Simulation summary

When C13H11Br2N2Sb (Cm) (biaxial ε∥ = -1%, (001) plane) is calculated with r2SCAN, the lattice parameter a is 7.933 Å, the unit-cell parameter b is 16.42 Å, the unit cell dimension c is 5.825 Å, the theoretical density is 2.106 g/cm³, the average distance from each atom to its closest neighbor is 1.292 Å and the minimum first-shell distance around N is 1.327 Å. In experiments on C13H11Br2N2Sb (Cm), a = 7.781, b = 16.546, c = 5.573 Å (single crystal, 120 K, single-crystal X-ray diffraction, on the paper's own axes).
When L12-ordered CuAu3 is calculated with r2SCAN, the lattice parameter a is 4.011 Å, the theoretical density is 16.84 g/cm³, the average distance from each atom to its closest neighbor is 2.836 Å and the minimum Au–neighbor distance d_min is 2.836 Å. Experimentally, it has a = 3.985 Å (cP4).
We ran r2SCAN on Ga5N4P (I-4m2) and found that its lattice parameter a is 3.335 Å, its unit cell dimension c is 23.25 Å, its theoretical density is 5.597 g/cm³, its average distance from each atom to its closest neighbor is 2.010 Å, its minimum first-shell distance around P is 2.252 Å and its first-shell P bond distance (max.) is 2.252 Å.
We ran r2SCAN on Nb2Ru2C3 (C2/m) (biaxial ε∥ = +1%, (010) plane) and found that its lattice parameter a is 10.42 Å, its unit-cell parameter b is 3.202 Å, its unit cell dimension c is 5.268 Å, its theoretical density is 8.334 g/cm³, its average distance from each atom to its closest neighbor is 2.094 Å and its minimum first-shell distance around C is 2.041 Å.
We ran r2SCAN on HfCoSi (Pnma) (-1.2% biaxial strain in the (001) plane) and found that its lattice parameter a is 6.284 Å, its unit-cell parameter b is 3.765 Å, its unit cell dimension c is 7.092 Å, its theoretical density is 10.51 g/cm³, its average distance from each atom to its closest neighbor is 2.432 Å and its minimum first-shell distance around Hf is 2.697 Å.
We ran HSE06 on chalcopyrite InAgSe2 (I-42d) (biaxial ε∥ = -0.5%, (110) plane) and found that its lattice parameter a is 6.165 Å, its unit cell dimension c is 11.84 Å, its theoretical density is 5.620 g/cm³, its average distance from each atom to its closest neighbor is 2.617 Å, its minimum first-shell distance around Ag is 2.668 Å and its first-shell Ag bond distance (max.) is 2.671 Å. Experiment gives unstrained InAgSe2 (chalcopyrite, I-42d) a = 6.102, c = 11.69 Å (298 K) and a density of 5.81 g/cm³ (X-ray).
When NiZr2HfSi4 (Pm) (biaxial ε∥ = -1.5%, (010) plane) is calculated with r2SCAN, the lattice parameter a is 5.012 Å, the unit-cell parameter b is 3.795 Å, the unit cell dimension c is 6.965 Å, the theoretical density is 6.759 g/cm³, the average distance from each atom to its closest neighbor is 2.474 Å and the minimum first-shell distance around Si is 2.265 Å.
We ran r2SCAN on Rh5Pt4 (I4/mmm) (+0.75% uniaxial strain along [110]) and found that its lattice parameter a is 8.229 Å, its unit cell dimension c is 3.853 Å, its theoretical density is 16.48 g/cm³, its average distance from each atom to its closest neighbor is 2.704 Å, its minimum first-shell distance around Rh is 2.670 Å and its first-shell Rh bond distance (max.) is 2.779 Å.
We ran r2SCAN on B11 AuTi and found that its lattice parameter a is 3.327 Å, its unit cell dimension c is 6.091 Å, its theoretical density is 12.06 g/cm³, its average distance from each atom to its closest neighbor is 2.722 Å, its minimum first-shell distance around Au is 2.722 Å and its first-shell Au bond distance (max.) is 3.327 Å. In experiments on it, a = 3.335, c = 6.028 Å.
We ran r²SCAN+rVV10 on 2H-WTe2 (at p = 3 GPa) and found that its lattice parameter a is 3.500 Å, its unit cell dimension c is 13.70 Å, its theoretical density is 10.03 g/cm³, its average distance from each atom to its closest neighbor is 2.712 Å, its minimum first-shell distance around W is 2.712 Å and its first-shell W bond distance (max.) is 2.712 Å. Experiment gives WTe2 (orthorhombic, Pmn21) at ambient pressure a density of 9.43 g/cm³ (298 K).
We ran HSE06 on Mg2Hg2SSe3 (R3m) and found that its lattice parameter a is 4.245 Å, its unit cell dimension c is 41.44 Å, its theoretical density is 5.535 g/cm³, its average distance from each atom to its closest neighbor is 2.567 Å, its minimum first-shell distance around Se is 2.578 Å and its first-shell Se bond distance (max.) is 2.670 Å.
When VWNb2S8 (Pmm2) is calculated with r²SCAN+D3(BJ), the lattice parameter a is 3.262 Å, the unit-cell parameter b is 12.18 Å, the unit cell dimension c is 5.645 Å, the theoretical density is 5.015 g/cm³ and the average distance from each atom to its closest neighbor is 2.409 Å.